Computed values

Al2Mn3B2 (space group No. 65) | PBEsol+DMFT at 600 K with a fixed double counting, paramagnetic | paramagnetic DMFT band gap: 0.0 eV | largest equal-time local moment along one axis in DMFT: 2.70 Bohr magnetons | long-time local moment from DMFT: 2.16 Bohr magnetons
RhZr3O (space group No. 63) | r2SCAN | shear modulus of elasticity: 75.3 GPa | Young's modulus: 196 GPa
ZnNi3 (space group No. 139) | OFR2 | atomic volume: 10.9 Å³/atom
Ir5Co (space group No. 65), (101) surface | r2SCAN | surface energy: 2.90 J/m²
NbCa2O4 (space group No. 61) | r2SCANh | computed band gap: 1.28 eV
GaOF (space group Pnma) | G0W0 from r2SCAN, before the exciton | computed fundamental gap from G0W0 without electron–hole interaction: 5.92 eV
Ca2Li3SbO6 (space group No. 12) | AFQMC on cohesion (against r2SCAN) | auxiliary-field quantum Monte Carlo correction to the cohesive energy: -0.03 eV per atom
LiAg3O2 (space group Ibam) | r2SCAN, at 300 K with vibrations | phonon-corrected volume V at 300 K from the r2SCAN meta-GGA: 14.22 Å³/atom [lab value: volume 14.10 Å³/atom (diffraction)]
Cu3AsSe4 (space group Pmn21) | r2SCAN | net magnetization: 0.00 μ_B/atom
Sn5Ni3Sr2 (space group No. 72) | r2SCAN | volumetric mass density: 7.06 g/cm^3 | energy relative to competing phases: 37 meV per atom | atomization energy per atom: 3.81 eV per atom | density of states at the Fermi level: 0.42 per eV per atom
AlTa4C3 MAX phase | PBEsol | shear modulus of elasticity: 159 GPa | Young's modulus: 394 GPa [lab value: shear modulus 132 GPa, Young's modulus 324 GPa]
cubic TiLaO3, (100) surface | r2SCAN | surface energy: 1.31 J/m²